First-principles data

According to LDA, Ti₄ZrS₅Se₅ (P3m1, trigonal) has a D(E) averaged from about 0.4 eV below to about 0.4 eV above EF of 0.356 states/eV per atom. At the RPA@PBEsol level, MnSi₂ (P4/mmm, tetragonal) (remark: doubtful: it includes the strain energy of another functional's geometry) shows an enthalpy of formation of -0.25 eV per atom. At the PBEsol level, PbSnSSe (P2/m, monoclinic) ((010) biaxial strain, ε = -1.6%) (remark: without LO-TO splitting) shows a highest phonon wavenumber at q = 0 (without LO–TO splitting) of 210 1/cm. At the PET-OMat-S (machine-learned potential) level, L12 Fe3Ga (Pm-3m) (+2% biaxial strain in the (001) plane, other dimensions held) (remark: without LO-TO splitting) shows a highest phonon wavenumber at q = 0 (without LO–TO splitting) of 258 1/cm. According to r2SCAN, ScGa2AlN4 (P3m1) (-3% biaxial strain in the (0001) plane) has a strain energy Es of 26.54 meV per atom and an average in-plane normal stress (+ tensile, − compressive) of -12.34 GPa. According to LDA, RbKF2 (Fm-3m) has a V/N of 16.1 Å³/atom. At the HSE06 level, InAlSb₂ (P4̄m2, tetragonal) shows a computed energy band gap of 1.17 eV. At the PET-MAD-S 1.6 (machine-learned potential) level, Sn₆S₂SeTe₃ (C2/m, monoclinic) shows an enthalpy of formation of -0.33 eV per atom. At the HISS+SOC level, hexagonal Sb₂Te (P3̄m1, trigonal) ((0001) biaxial strain, ε = +3%) (remark: doubtful) shows a computed direct band gap of 0.374 eV. At the HISS level, NiMn (Pmmn, orthorhombic) shows a V/N of 10.2 Å³/atom. In experiments on NiMn (P4/mmm), the volume is 11.89 Å³/atom (diffraction). At the r2SCAN level, Ca₄Bi₂O (I4/mmm, tetragonal) shows a computed energy band gap of 1.20 eV. According to TPSS, YAl2 (P6/mmm) (+2% biaxial strain in the (0001) plane) (remark: doubtful) has a strain energy Es of 7.547 meV per atom.